Simulation summary

Formula, Space group, Case, measured, Method, Remark, Result
Cu4ICl3, P-43m, -1% equibiaxial strain in (111), -, PBE0, "doubtful: the pseudopotential, basis or grid may have caused an error", calculated Eg^dir 2.259 eV
beta-Y2Si2O7, C2/m, +1.6% equibiaxial strain in (100), "Y2Si2O7 (C2/m): a = 6.873, b = 8.97, c = 4.718 Å (298 K, on the paper's own axes); unstrained Y2Si2O7 (keiviite, monoclinic, thortveitite group, C2/m): density = 4.05 g/cm³", PBE, -, length of lattice vector a 6.843 Å; b 9.208 Å; lattice parameter c 4.858 Å; calculated density 3.848 g/cm³; mean nearest-neighbor separation 1.763 Å; shortest bond length from Y to its first coordination sphere 2.269 Å
FeCoB, Amm2, under uniaxial strain of +3% in the [100] direction, -, PBE, -, density of states within about 0.4 eV of the Fermi energy 0.874 states/eV per atom; spin polarization near the Fermi level -36.63 %; maximum spin magnetic moment on a single atom 2.279 μ_B; E_strained − E_unstrained 6.222 meV per atom; σ_uniaxial (tensile > 0) 7.738 GPa
Pt2GeSi, Pmc2_1, under uniaxial strain of +1.2% in the [001] direction, -, PET-MAD-S 1.6 (machine-learned potential), -, E_strained − E_unstrained 0.699 meV per atom; σ_uniaxial (tensile > 0) 1.222 GPa
IrCo3, Cmmm, +3% equibiaxial strain in (001), -, SevenNet-l3i5 (machine-learned potential), -, atomic volume 12 Å³/atom
Au2Ag, P6_3/mmc, -, -, PBEsol, -, enthalpy of formation 0.0 eV/atom
cubic MoC, Fm-3m, -, -, r²SCAN, -, atomic volume 10 Å³/atom
WSe3, P4/nmm, -, -, rev-vdW-DF2, -, elastic stiffness constant C11 70.21 GPa; elastic stiffness constant C12 44.95 GPa; elastic stiffness constant C13 7.32 GPa; elastic stiffness constant C33 17.35 GPa; elastic stiffness constant C44 -0.46 GPa
Si7Ge3Sn4, R3m, at 4.5 GPa, -, PBEsol, -, density of states within about 0.4 eV of the Fermi energy 0.143 states/eV per atom
CdHf5, P-62m, -, -, PBE, -, enthalpy of formation 0.1 eV/atom
Mo3ReS8, P-6m2, under uniaxial strain of -1.5% in the [1-100] direction, -, GFN1-xTB (tight binding), doubtful: it relaxed to a cell whose proportions differ from the given one's by over 8%, atomic volume 18 Å³/atom
L10 MnNi, -, at 3 GPa, -, PBEsol, -, total magnetic moment per atom 0.0 μ_B/atom
LaPt2GeSi, Pmm2, -, -, BLYP, doubtful: it includes the strain energy of another functional's geometry, enthalpy of formation -0.9 eV/atom
MgSnN2, R3m, -, -, BLYP, -, atomic volume 15 Å³/atom
ZnSnO3, R3c, -1.2% equibiaxial strain in (0001), -, PBE, -, atomic volume 12 Å³/atom
Hf2Zr3N5, R-3m, -, -, PBE, -, enthalpy of formation -1.7 eV/atom
YHfFe2Co2, Imm2, -, -, PBE, -, total magnetic moment per atom 0.8 μ_B/atom
CaFe2PbO6, P4/mmm, -, -, PBE, -, calculated density 6.685 g/cm³; mean nearest-neighbor separation 2.063 Å; length of lattice vector a 3.835 Å; lattice parameter c 7.684 Å; ⟨d⟩ from the Ca site to its 12 NNs 2.672 Å
Ge4SSe3, Pm, +1% equibiaxial strain in (001), -, LDA, -, atomic volume 21 Å³/atom
CeNi2SiGe, I4mm, applied [001]–[110] shear of +2.25%, -, SevenNet-l3i5 (machine-learned potential), -, E_strained − E_unstrained 1.253 meV per atom; shear stress τ 1.106 GPa
4Hc-TaSe2, -, -, -, PBE+D3(BJ), doubtful, density of states within about 0.4 eV of the Fermi energy 0.653 states/eV per atom
V3Se4S2, -, "nanosheet, cell parameters taken from Sn3Se4S2", -, PBE, -, work function φ 5.6 eV
BiSbI6, -, "sheet, -1% uniaxial strain along a shortest lattice vector", -, HSE06, -, calculated bandgap 2.9 eV
CdGa2As2, Cmmm, at 4 GPa, -, LDA, doubtful, density of states within about 0.2 eV of the Fermi energy 0.381 states/eV per atom
theta-Al2O3, C2/m, +2% uniaxial strain along [001], unstrained Al2O3 (C2/m): volume = 9.37 Å³/atom (diffraction), PBE, -, atomic volume 10 Å³/atom
Sr2HfPbO6, P4/mmm, -, -, PBEsol, -, electron effective mass 0.22 m0
PbZnSe2, P3m1, -, -, PET-OMat-S (machine-learned potential), -, lowest q = 0 optical phonon frequency ν_opt (minus sign if imaginary) 23.96 cm⁻¹
CdAlS2Cl, P2/m, at 1.5 GPa, -, r²SCAN, -, calculated bandgap 1.9 eV
Li2MnFeO4, P2, -0.5% equibiaxial strain in (001), -, PBE, -, atomic volume 9 Å³/atom
PbHgS2, P-4m2, -, -, PET-OMat-S (machine-learned potential), -, lowest q = 0 optical phonon frequency ν_opt (minus sign if imaginary) 25.63 cm⁻¹
VSe2, -, "nanosheet, cell parameters taken from NbSe2", -, MS2, -, maximum spin magnetic moment on a single atom 1.050 μ_B
Pb2SSe, R-3m, applied [1-100]–[0001] shear of +1.5%, "unstrained PbS0.5Se0.5 (alloy, Fm-3m): band gap = 0.33 eV (300 K)", PBE, -, calculated Eg^dir 0.459 eV